We ran GGA-PBE on ordered Ta1.5Nb0.5Se8I (No. 22) (remark: doubtful: it includes the strain energy of another functional's geometry) and found that its formation energy is -0.52 eV atom⁻¹.

When Co6ZrSiGe5 (P6mm) is calculated with DFT-LDA (remark: doubtful: the average over energy may be far from the value at the Fermi level itself, and can even change the other way), the N(E) within ~0.4 eV of E_F is 0.712 states/eV per atom.

When Ti2Ni2GeSi (P21/m) (-1% biaxial strain in the (010) plane) is calculated with GGA-PBEsol, the mean atomic volume is 13.0 Å³ per atom.

We ran MACE-MPA-0+D3(BJ) (machine-learned potential) on ordered Zr0.5Ti0.5S2 (No. 125) and found that its mean atomic volume is 19.1 Å³ per atom.

We ran r²SCAN on O6Pb2SbSc (No. 123) (+3.6% biaxial strain parallel to (100), zero out-of-plane strain) and found that its average nearest-neighbor distance is 2.191 Å, its minimum distance from Sc to its nearest neighbors is 2.110 Å and its longest Sc bond length in the first coordination shell is 2.156 Å.

In experiments on unstrained LaCuOSe (P4/nmm), the volume is 18.19 Å³/atom (diffraction). We ran GGA-PBEsol on lanthanum copper oxyselenide (LaCuOSe) (No. 129) (-1.6% (001) biaxial strain) and found that its mean atomic volume is 17.2 Å³ per atom.

We ran DFT-LDA on ordered HfS0.5Se1.5 (No. 164) (P-3m1-ordered, unlike-pair fraction 12%) (remark: doubtful: it includes the strain energy of another functional's geometry) and found that its configurational energy (P3m1 ordering taken as zero) is -0.257 meV atom⁻¹.

We ran Stillinger-Weber (force field) on zinc-blende ZnS (F-43m) (+2% biaxial strain in the (111) plane, other dimensions held) and found that its E(ε) − E(0) is 7.632 meV atom⁻¹ and its avg. in-plane stress (+ = tension) is 2.989 GPa.

In experiments on GaN (P63mc), the highest zone-centre phonon is 692 cm⁻¹ (300 K, inelastic x-ray scattering). We ran DFT-LDA on α-gallium nitride (remark: without LO-TO splitting) and found that its maximum zone-center phonon frequency (no LO-TO splitting) is 720 1/cm.

We ran GGA-PBEsol on CoO2Zn (No. 8) and found that its mean atomic volume is 11.5 Å³ per atom.

When SbAgSn2Al2 (P-6m2) (at 3 GPa) is calculated with LAK, the computed E_gap is 0.00 eV.

We ran DFT-LDA on KMnP (No. 129) (-1.5% (001) biaxial strain) (remark: not the ground state) and found that its magnetic moment is 0.52 μ_B/atom.

We ran GGA-PBE on β-Si3N4 (P63/m) and found that its hole effective mass (harmonic mean over directions) is 1.037 m₀.

When Ba2O6PbSn (No. 87) (at a pressure of 6 GPa) is calculated with r²SCAN, the computed minimum direct band gap is 0.953 eV.

We ran revPBE on spinel O4Sc2Zn and found that its average electron effective mass is 0.45 m₀.

We ran GGA-PBEsol on ordered Mg0.5Zn0.5O (No. 46) (+2.25% axial strain in the [010] direction) and found that its average electron effective mass is 0.25 m₀.

We ran GGA-PBEsol on Fe5Pt3Ni2 (P4/mmm) and found that its unit-cell parameter a is 2.632 Å, its cell length c is 17.96 Å, its density ρ is 13.11 g/cm3 and its average nearest-neighbor distance is 2.558 Å.

When O6Pb2SnTi (No. 25) is calculated with vdW-DF-cx, the mean atomic volume is 13.4 Å³ per atom.

When ordered Hf0.5Zr0.25Ti0.25Si (No. 6) (-1.6% (010) biaxial strain) is calculated with r²SCAN, the N(E) within ~0.2 eV of E_F is 0.217 states/eV per atom, the E(ε) − E(0) is 8.294 meV atom⁻¹ and the avg. in-plane stress (+ = tension) is -5.137 GPa.

When ordered Rb0.5Li0.5BiO2 (No. 5) is calculated with HSE06@PBE, the computed E_gap is 3.33 eV.

We ran GLLB-SC on HfSnS4 (P-3m1) (at 2 GPa) and found that its average electron effective mass is 0.46 m₀.

We ran GGA-PBEsol on EuSe4V (No. 141) (remark: doubtful) and found that its N(E) within ~0.4 eV of E_F is 0.837 states/eV per atom and its near-E_F spin polarization is 81.52 %.

When ordered Ge0.75Sn0.25Se0.875Te0.125 (No. 6) (+3% (001) biaxial strain) is calculated with r²SCAN (remark: doubtful: the gap is so narrow that the bands may be crossed or inverted), the computed E_gap is 0.12 eV.

We ran HSE06@PBE on ordered Hg0.5Zn0.5S (No. 156) (shear strain of +2.25% between the [1-100] and [11-20] directions) and found that its computed minimum direct band gap is 1.218 eV.

We ran PET-OMat-S (machine-learned potential) on beta-Ge3N4 (P63/m) (+2% biaxial strain in the (0001) plane) and found that its E(ε) − E(0) is 11.98 meV atom⁻¹ and its avg. in-plane stress (+ = tension) is 7.339 GPa.

We ran GGA-PBEsol on a sheet of GaS (-0.8% uniaxial strain along a shortest lattice vector) and found that its E(ε) − E(0) is 0.557 meV atom⁻¹.

We ran optB88-vdW on AuGaSb2Se5 (No. 156) and found that its N(E) within ~0.2 eV of E_F is 0.242 states/eV per atom.

When Hf5N6Ta (No. 38) (-0.8% (001) biaxial strain) is calculated with GGA-PBE, the unit-cell parameter a is 5.416 Å, the b lattice parameter is 3.093 Å, the cell length c is 16.29 Å, the density ρ is 14.09 g/cm3, the average nearest-neighbor distance is 2.237 Å and the minimum distance from Hf to its nearest neighbors is 2.242 Å.

When Al4SbAs3 (P-43m) (on the lattice of Ga4SbAs3) is calculated with r²SCAN, the computed E_gap is 1.11 eV.

We ran GGA-PBE on CoPW (No. 62) (-0.5% (001) biaxial strain) and found that its unit-cell parameter a is 5.757 Å, its b lattice parameter is 3.734 Å, its cell length c is 6.776 Å, its density ρ is 12.48 g/cm3, its average nearest-neighbor distance is 2.248 Å and its minimum distance from P to its nearest neighbors is 2.178 Å.

We ran GGA-PBE on ordered Ga0.5Al1.5O3 (No. 148) (+1% (0001) biaxial strain) and found that its unit-cell parameter a is 4.977 Å, its cell length c is 13.62 Å, its density ρ is 4.203 g/cm3, its average nearest-neighbor distance is 1.892 Å, its minimum distance from Al to its nearest neighbors is 1.868 Å and its longest Al bond length in the first coordination shell is 2.037 Å.

When SeTaTe3W (No. 6) is calculated with optB88-vdW, the N(E) within ~0.4 eV of E_F is 0.482 states/eV per atom.